At the DFT-HSE06 level, BaCu2Sn2 (C2/m) shows a θD from elastic constants of 238.4 K. According to LDA+U, Cu3O3TeV (R3m) has a θD from elastic constants of 241.4 K. At the HISS level, ordered PdIn0.5Al0.5 (P4/mmm) shows a θD from elastic constants of 316.4 K. At the PET-OMat-S (machine-learned potential) level, Al3BN2P2 (Cm) shows a θD from elastic constants of 711.7 K. At the DFT-PBEsol level, AlCu2InS4 (I-42m) shows a θD from elastic constants of 334.0 K. At the DFT-PBEsol level, CsF6Rb2Rh (R-3) shows a θD from elastic constants of 168.4 K. According to DFT-PBEsol, SrPtBi2 (Cmmm) has a θD from elastic constants of 139.0 K. As measured, SrPtBi2 (orthorhombic LuNiSn2-type, Pnma) has a Debye temperature of 173 K (ceramic, calorimetric, low-temperature heat capacity). According to DFT-HSE06, I4Rb2Se (I4/mmm) has a θD from elastic constants of 95.16 K. According to DFT-PBEsol, MgBeHg2Te4 (I-42m) has a θD from elastic constants of 174.1 K. At the DFT-PBEsol level, MoNiCu (I4mm) shows a θD from elastic constants of 456.1 K. At the PET-OMat-S (machine-learned potential) level, ordered SnSe0.2Te0.8 (C2/m) shows a θD from elastic constants of 187.5 K. According to DFT-PBEsol, C3Cr2Ta2 (C2/m) has a θD from elastic constants of 589.8 K.